DFT results

- NiSiB₂O₆ (space group #15): r2SCAN+U computed least direct gap 3.81 eV
- BeF₂ (space group #136): r2SCAN0 computed least direct gap 11.72 eV, density 1.69 g/cm³, energy above competing phases 13 meV/atom [measured: BeF2 (amorphous): density 1.986 g/cm³ (298 K)]
- Ga₂LiAsSe₂ (space group #119): DFT-HSE06 computed least direct gap 1.80 eV
- Na6Cd2O2(O2)3 (space group P-6m2): DFT-HSE06 computed least direct gap 1.83 eV, computed band gap with spin-orbit coupling 1.81 eV
- ReFeLaSrO₆ (space group #123): r2SCAN+U computed least direct gap 0.85 eV, computed band gap with spin-orbit coupling 0.85 eV
- ScGeNbO6 (space group P-1): DFT-r2SCAN computed least direct gap 2.99 eV
- CuGd₃O₆ (space group #2): r2SCAN+U computed least direct gap 1.26 eV
- Ruddlesden-Popper Sr2TiO4 (space group I4/mmm): PBE0 computed least direct gap 4.50 eV, density 5.05 g/cm³, energy above competing phases -11 meV/atom [measured: density 4.7 g/cm³]
- SrLaFeRuO6 (space group P21): DFT-HSE06 computed least direct gap 1.28 eV
- SrY2ZnO5 (space group Pna21): DFT-r2SCAN computed least direct gap 3.69 eV
- Ir₂Ba₅O₁₀ (space group #20): DFT-HSE06 computed least direct gap 1.33 eV
- Sr3La2Sb4 (space group P41212): DFT-HSE06 computed least direct gap 1.12 eV, density 5.43 g/cm³
- VO₂H₂ (space group #164): r2SCAN+U computed least direct gap 1.84 eV
- CrAl₂O₅ (space group #63): DFT-HSE06 computed least direct gap 2.70 eV, density 3.95 g/cm³, energy above competing phases 56 meV/atom
- Sb2TeS2 (space group P2/c): DFT-HSE06 computed least direct gap 0.67 eV, computed band gap with spin-orbit coupling 0.28 eV
- Ba5CAs2 (space group P21): DFT-r2SCAN computed least direct gap 0.30 eV
- orthorhombic BaSi₂: DFT-HSE06 computed least direct gap 1.41 eV [measured: BaSi2 (Pnma): smallest direct gap 1.39 eV (film, 500 nm, 295 K, direct absorption edge from photocurrent spectrum)]
- Cr₇FeCoCd₃S₁₆ (space group #186): DFT-HSE06 computed least direct gap 1.60 eV
- BeZnSrN₂ (space group #69): DFT-HSE06 computed least direct gap 2.73 eV
- RbB₂F₇ (space group #5): DFT-HSE06 computed least direct gap 10.14 eV
- In4C4PH12F13 (space group R3m): DFT-HSE06 computed least direct gap 1.31 eV, computed band gap with spin-orbit coupling 1.12 eV
- Ga₃S₇ (space group #7): r2SCAN+rVV10 computed least direct gap 2.02 eV
- BiMg₃As₂P (space group #186): r2SCAN+rVV10 computed least direct gap 0.60 eV
- AgF₂ (space group #24): DFT-HSE06 computed least direct gap 2.75 eV [measured: AgF2 (alpha-AgF2, Pbca): band gap 2.2 eV (ceramic, spectroscopic ellipsometry)]
- ScYF₆ (space group #26): DFT-r2SCAN computed least direct gap 6.36 eV
- CuCaO₂ (space group #65): DFT-HSE06 computed least direct gap 3.38 eV, density 4.76 g/cm³, energy above competing phases 56 meV/atom
- CuMoAsS (space group #160): DFT-HSE06 computed least direct gap 1.72 eV
- Au₃BO₄ (space group #5): DFT-HSE06 computed least direct gap 1.96 eV
- CaMoO3 (space group P21/m): r2SCAN+rVV10 computed least direct gap 0.26 eV, computed band gap with spin-orbit coupling 0.22 eV
- GaCu₅O₃S (space group #14): r2SCAN+rVV10 computed least direct gap 0.45 eV
- MoLa₂O₆ (space group #15), NM calculation: DFT-r2SCAN computed least direct gap 2.78 eV [measured: MoLa2O6 (I-42m): band gap 3.65 eV (powder, absorption edge from reflection spectrum)]
- Cu₂BaO₃ (space group #96): r2SCAN+U computed least direct gap 1.60 eV